| Compound | Symmetry | Method | Result | experimental value |
|---|---|---|---|---|
| Ag2HfP2 | P-3m1 | DFT (r2SCAN) | volume 18.4 Å³/atom | - |
| AlGaInP3 | Cm | DFT (PBEsol) | longitudinal speed of sound in a polycrystal 5.929 km/s; transverse speed of sound in a polycrystal 3.318 km/s; elastic Debye temperature 393.4 K | - |
| matlockite-type ClGdO | - | DD-RSH-CAM | calculated band gap 3.12 eV | - |
| ZnS | R-3m | PET-OMat-S+D3(BJ) (machine-learned potential) | volume 19.8 Å³/atom | ZnS (8-layer polytype, P63mc): volume 19.71 Å³/atom (diffraction) |